Crystal & Space group & Case & Functional & Result & experiment \\
\hline
Hg2O & P21/m & temperature: 600, doping: 20 & r2SCAN & electron conductivity effective mass m*$_c$ (n = 10²⁰ cm⁻³, T = 600 K) 0.60 m_e; n-type Fermi surface complexity factor N$_v$*K* at 10²⁰ cm⁻³ and 600 K 2.8; doping-optimised n-type power factor along the most favourable axis at 600 K for a 10 fs scattering time 42.0 μW/(cm K²); conductivity effective mass at a hole concentration of 10²⁰ cm⁻³ and 600 K 0.70 m_e; p-type Fermi surface complexity factor N$_v$*K* at 10²⁰ cm⁻³ and 600 K 2.3; best-axis power factor S²σ at optimal hole doping at 600 K for a relaxation time of 10 fs 46.3 μW/(cm K²) & - \\
silver iron selenide (AgFeSe$_2$) & Pna2$_1$, orthorhombic & - & r2SCAN & m*$_{DOS}$,e 6.62 m_e; lightest principal electron mass 2.61 m_e; m*$_e$ along the heaviest axis 7.93 m_e; CB to CB+1 separation ΔE at the CBM k-point 0.02 eV; density of states effective mass of holes m$_{dh}$ 0.64 m_e; minimum eigenvalue of the hole effective-mass tensor 0.44 m_e & - \\
W$_2$Te$_3$O$_{15}$ & R$\bar{3}$c, rhombohedral & - & r2SCAN & cell volume per atom 12.0 Å^3/atom & - \\
CsB(OH)$_4$ & P42$_1$2, tetragonal & - & HSE06 & calculated E$_g$ 6.76 eV & - \\
bismuth copper bromide (BiCuBr) & R$\bar{3}$m, rhombohedral & - & r2SCAN+rVV10 & electron effective mass m* 0.06 m_e & - \\
TlI-type SnS & - & - & vdW-DF-cx & magnetic moment per atom 0.00 μ_B/atom & - \\
CaAl2P2 & R-3m & - & r2SCAN+rVV10 & effective hole mass m$_h$* along the direction of largest mass 0.64 m_e; separation ΔE between the top valence band and the next lower band at the hole band edge 1.63 eV; smallest splitting between the lowest and next conduction bands near the conduction band minimum 0.38 eV; smallest separation ΔE$_{min}$ to the next band for near-edge hole states 1.53 eV; mean effective mass m* of the heavier charge carrier 0.38 m_e; electron–hole directional contrast 53.1 & - \\
titanium molybdenum silicide (Ti$_2$Mo$_3$Si$_3$) & Fmm2, orthorhombic & - & r2SCAN+rVV10 & magnetic moment per atom 0.00 μ_B/atom & - \\
radium barium zinc nitride (RaBaZnN$_2$) & C2/m, monoclinic & - & HSE06 & calculated direct band gap 2.20 eV; calculated E$_g$ (with SOC) 1.91 eV & - \\
calcium thorium tantalum oxide (CaThTa$_2$O$_8$) & C2, monoclinic & - & HSE06 & calculated direct band gap 5.97 eV & - \\
titanium osmium phosphide (TiOsP) & P$\bar{6}$2m, hexagonal & - & r2SCAN & calculated E$_g$ 0.00 eV & band gap = 0 eV (C22 (Fe2P type), a metal, no gap) \\
Mo2Ga3B2 & Cmmm & - & r2SCAN & calculated density 8.26 g/cm3; decomposition energy ΔE$_d$ (compound minus competing phases) 177 meV per atom; crystal binding energy relative to isolated atoms 4.73 eV per atom; electronic density of states at the Fermi level N(E$_F$) 0.39 per eV per atom & - \\
GeTe & Cmc21 & - & r2SCAN+rVV10 & cell volume per atom 28.4 Å^3/atom & GeTe (Fm-3m): volume = 27.16 Å³/atom (diffraction) \\
Zr$_4$Ni$_4$Pb$_3$Bi intermetallic & P$\bar{4}$3m, cubic & - & isotropic Eliashberg theory in r2SCAN & isotropic Eliashberg T$_c$ (r2SCAN) 0.0 K & - \\
barium zinc sulfide (BaZn$_2$S$_3$) & Pmn2$_1$, orthorhombic & - & HSE06 & calculated E$_g$ 3.17 eV & - \\
HfZrSiI$_2$ & P3m1, trigonal & - & r2SCAN+rVV10, for the best-conducting or the mean polarisation & energy of the lowest-lying plasmon mode for the most conducting or the mean polarization 1.56 eV & - \\